Benchmark for TmIr2 (Fd-3m)

Lattice constant a: calculated: GGA-PBEsol 7.458 Å | expt.: 7.478 Å (MgCu2 type (C15))
Volume: calculated: r²SCAN 17.42 Å³/atom; GGA-PBE 17.79 Å³/atom | expt.: 17.42 Å³/atom (diffraction)